DFT results

DFT-PBE predicts that elpasolite Cs<sub>2</sub>LiLaCl<sub>6</sub> (external pressure of 3 GPa) has a V/N of 28.3 Å3/atom.
DFT-PBEsol predicts that Co5 Ge3 Pt2 Si1 [P-6m2] (external pressure of 6 GPa) has a unit-cell edge length a of 3.959 Å, a unit-cell parameter c of 10.44 Å, a ρ of 10.91 g/cc, an average nearest-neighbor distance of 2.343 Å and a mean distance between the platinum site and the 11 closest atoms of 2.580 Å.
DFT-PBEsol predicts that Al3 O6 Sc1 [R3] (uniaxially strained by +2.4% along [0001]) has a calculated band gap E<sub>g</sub> of 5.19 eV.
Stillinger-Weber (force field) predicts that ordered ZnSe<sub>0.5</sub>Te<sub>0.5</sub> [P3m1] has a G<sub>H</sub> of 32.73 GPa, a Young's modulus (Voigt–Reuss–Hill average) of 86.17 GPa, a C<sub>11</sub> of 132.4 GPa, a C<sub>12</sub> of 63.31 GPa, a C<sub>13</sub> of 49.15 GPa and a C<sub>33</sub> of 118.8 GPa.
WC gives a sheet of ZrS2 (+1.5% uniaxial strain along a shortest lattice vector) an ionization energy of 6.30 eV.
SevenNet-0 (machine-learned potential) predicts that ordered Sn<sub>0.5</sub>Ge<sub>0.5</sub> [P6<sub>3</sub>/mmc] has a bulk modulus B of 43 GPa.
SevenNet-l3i5 (machine-learned potential) gives Hf1 Nb1 O8 Ti1 Zr1 [I-4] (biaxial ε<sub>∥</sub> = +2.4%, (001) plane) an E<sub>strain</sub> of 15.24 meV atom⁻¹ and an average in-plane normal stress (+ tensile, − compressive) of 8.752 GPa.
HSEsol gives Al2 Bi1 La1 O6 [I-42m] a calculated band gap E<sub>g</sub> of 3.65 eV.
MS2 predicts that cubic Sr<sub>2</sub>NiWO<sub>6</sub> has a total magnetic moment per atom of 0.20 Bohr magnetons per atom.
DFT-PBE predicts that Co4 Ge1 Ni4 Si3 [Pm] (uniaxial [010] strain of +2%, laterally clamped) has a density of states N(E) averaged over approximately E<sub>F</sub> ± 0.4 eV of 0.794 states/eV per atom, an E<sub>strain</sub> of 4.633 meV atom⁻¹ and a uniaxial stress (+ tensile, − compressive) of 6.503 GPa.
DFT-PBEsol gives CrMoO6 [P4/mmm] (on the lattice of WMoO6) an average nearest-neighbor distance of 1.881 Å and a mean distance between the chromium site and the 6 closest atoms of 1.883 Å.
DFT-PBEsol predicts that Cu10 La1 Na1 [P6/mmm] (at the lattice parameters of NaLaPd<sub>10</sub>) has a density of states N(E) averaged over approximately E<sub>F</sub> ± 0.4 eV of 0.434 states/eV per atom.
MACE-MPA-0+D3(BJ) (machine-learned potential) gives Sr2BiTaO6 [I4/m] a min. optical phonon freq. at Γ (imag. as negative) of -114.3 cm-1.
When Li8 O6 Pb1 (R-3) at ambient pressure is measured, a = 5.543, c = 15.63 Å (diffraction). DFT-r2SCAN predicts that Li8 O6 Pb1 [R-3] (external pressure of 2.5 GPa) has a unit-cell edge length a of 5.475 Å, a unit-cell parameter c of 15.49 Å, a ρ of 4.445 g/cc and an average nearest-neighbor distance of 1.913 Å.
MACE-MPA-0+D3(BJ) (machine-learned potential) gives LaLuTa2O8 [C2] a ΔH<sub>f</sub> of -3.47 eV/atom.
DFT-PBEsol gives Mo3 P2 Ru3 [Pm] (external pressure of 6 GPa) a V/N of 13.7 Å3/atom.